formula; space group; system; method; remark; result; observed
CdSrSSe; R3m; -; MACE-MPA-0 (machine-learned potential); -; lowest zone-centre optic mode frequency (negative when imaginary) 59.32 cm-1; -
TaHfSi4C6; Cm; -; DFT (PBEsol); -; mean atomic volume 12 Å^3/atom; -
tetragonal PbCsBr3; -; +1.2% (001) biaxial strain; HSE06 hybrid DFT; -; "lattice parameter a 8.371 angstrom; cell length c 5.998 angstrom; theoretical density 4.581 g/cm³; mean NN distance 3.169 angstrom; minimum first-shell coordination distance d_min of Br 2.999 angstrom; longest Br bond length in the first coordination shell 3.029 angstrom"; unstrained PbCsBr3 (orthorhombic, Pnma): density = 4.87 g/cm³ (300 K)
AgCN; R3m; -; r2SCAN+D3(BJ); -; mean atomic volume 17 Å^3/atom; -
Al8C2S7O; Cm; -1.5% (010) biaxial strain; r2SCAN meta-GGA; -; electron band mass 0.34 m_e; -
Mg2Y2O5; P63/mmc; -; SCAN; -; electron band mass 0.45 m_e; -
YSc2InP; P4/mmm; -; mBEEF; -; formation energy per atom -0.8 eV/atom; -
Sc4SiGeS2; P2/m; -; HSEsol; -; calculated band gap 0.0 eV; -
pyrochlore V2Lu2O7; Fd-3m; ferromagnetic (001) planes stacked antiferromagnetically; DFT (PBEsol); -; magnetic moment 0.0 μB per atom; V2Lu2O7 (Fd-3m): net moment = 0.176 μB/atom (at 5 K, by magnetisation measurements, on a polycrystal)
RhMnTiGe; F-43m; -; HSE06 hybrid DFT; -; "calculated E_g^dir 1.517 eV; G_H 135.0 GPa; modulus of elasticity (Hill average) 338.0 GPa; C11 394.2 GPa; C12 143.1 GPa; C44 141.7 GPa"; -
In2AlAsSb2; F222; +1% uniaxial strain along [001]; r2SCAN meta-GGA; -; "longest In bond length in the first coordination shell 3.140 angstrom; average strain perpendicular to the loading direction -0.240 %"; -
C4H2N4S4; C2/c; at 4.5 GPa; HSE06+D3; doubtful: two programs disagree under rVV10; electron band mass 2.35 m_e; -